We ran HSE06 hybrid DFT on MgHg$_4$STe$_4$ (space group Imm2, No. 44) (-3% strain along the [001] axis, no transverse cell relaxation) and found that its computed bandgap energy is 0.41 eV. When Ni2PdS4 (space group Cmmm) (at 3 GPa) is calculated with HSE06 hybrid DFT, the computed bandgap energy is 0.00 eV. When W$_2$MoRu (space group Fm$\bar{3}$m, No. 225) is calculated with HSE06 hybrid DFT, the computed bandgap energy is 0.00 eV. We ran optB88-vdW on sodium thioantimonate (space group P$\bar{4}$3m, No. 215) and found that its computed bandgap energy is 1.24 eV. We ran TM on orthorhombic copper germanium selenide (space group Imm2, No. 44) (biaxially strained by -0.5% in the (010) plane) and found that its computed bandgap energy is 0.00 eV. Experimentally, unstrained Cu2GeSe3 (Imm2) has a band gap of 0.78 eV (direct). We ran PBEsol+D3(BJ) on In$_6$P$_3$SbAs$_2$ (space group Cm, No. 8) and found that its computed bandgap energy is 0.00 eV. When Fe$_4$PdPt$_3$ (space group I4/mmm, No. 139) is calculated with DFT (PBEsol), the computed bandgap energy is 0.00 eV. We ran PBEsol+D3 on CsLiS (space group P$\bar{6}$m2, No. 187) and found that its computed bandgap energy is 2.46 eV. We ran DFT (PBEsol) on Y$_2$ErAuZn$_2$ (space group P$\bar{3}$m1, No. 164) and found that its computed bandgap energy is 0.00 eV. We ran HSEsol on NaCuS (space group F$\bar{4}$3m, No. 216) and found that its computed bandgap energy is 1.47 eV. We ran r2SCAN meta-GGA on Sn$_2$S$_3$Se (space group P$\bar{1}$, No. 2) and found that its computed bandgap energy is 1.12 eV. When Al3B2N4Sb (space group R3m) is calculated with HSE06 hybrid DFT, the computed bandgap energy is 0.00 eV. When Pb$_2$HfZrO$_6$ (space group P1, No. 1) is calculated with HSE06 hybrid DFT (remark: doubtful: the cells may differ in a second way, such as a distortion that only some of them made, so their differences needn't come from the stated change), the computed bandgap energy is 3.68 eV. When Au$_3$InSb (space group P$\bar{6}$m2, No. 187) is calculated with DFT (PBEsol), the computed bandgap energy is 0.00 eV. We ran SOGGA on NiCu$_8$ (space group I4/mmm, No. 139) and found that its computed bandgap energy is 0.00 eV. We ran DFT (PBEsol) on Mn$_2$NiAl$_3$ (space group P4/mmm, No. 123) and found that its computed bandgap energy is 0.00 eV. We ran r²SCAN+D3(BJ)-ATM on KLiGeF$_6$ (space group P312, No. 149) and found that its computed bandgap energy is 7.43 eV. We ran r²SCAN+D3(BJ) on Sc$_6$As$_2$PSe$_3$ (space group C2/m, No. 12) (+2.4% uniaxial deformation along [100]) and found that its computed bandgap energy is 0.00 eV. When MgZn2O3 (space group P3m1) (at 10 GPa) is calculated with r2SCAN meta-GGA, the computed bandgap energy is 1.89 eV. Measurements on MgZn2O3 (alloy, P63mc) find a band gap of 3.99 eV (film, optical transmission). When RaIn2Br6 (space group R3) is calculated with HSE06+D3(BJ), the computed bandgap energy is 3.48 eV. We ran r2SCAN meta-GGA on cadmium selenide (space group R3m, No. 160) and found that its computed bandgap energy is 1.09 eV. Experimentally, CdSe (hexagonal, P63mc) has a band gap of 1.7 eV. When NiSnSeS$_2$ (space group C2/m, No. 12) is calculated with DFT-LDA, the computed bandgap energy is 0.34 eV. When orthorhombic LaYO3 (space group Pnma) (-2.4% biaxial strain in the (001) plane) is calculated with r²SCAN+D3(BJ)-ATM, the computed bandgap energy is 4.94 eV. We ran PBEsol+DMFT on Sn$_2$TiS$_2$Se$_4$ (space group P$\bar{3}$m1, No. 164) (biaxially strained by +1.5% in the (0001) plane) and found that its computed bandgap energy is 0.36 eV.